KO4Cl (F-43m, cubic), at 4.5 gigapascals by SevenNet-0+D3(BJ) (machine-learned potential) → volume 15.1 Å³/atom [measured: KO4Cl (F-43m) at ambient pressure: volume 17.37 Å³/atom (diffraction)]
TiCu (R-3m, rhombohedral) by EAM (force field) (remark: doubtful: it relaxed to a cell whose proportions differ from the given one's by over 8%) → volume 15.0 Å³/atom [measured: TiCu (P4/mmm): volume 14.08 Å³/atom (diffraction)]
InGa4P4Sb (R3m) by PET-OMAD-S (machine-learned potential) → volume 22.7 Å³/atom
SnTiN2 (Ima2) by PET-OMAD-S (machine-learned potential) → volume 14.8 Å³/atom
InAl2As3 (Cmc21) by DFT (PBE) → volume 25.3 Å³/atom
Sn2GeSiO8 (Cmmm) by DFT (PBEsol) → volume 10.4 Å³/atom
InS (indium(II) sulfide) (I4/mcm, tetragonal), uniaxially strained by -0.75% along [001] by SevenNet-0 (machine-learned potential) → volume 26.0 Å³/atom [measured: unstrained InS (Pnnm): volume 23.29 Å³/atom (diffraction)]
InGaSeTe (Cm) by MACE-MPA-0 (machine-learned potential) → volume 26.2 Å³/atom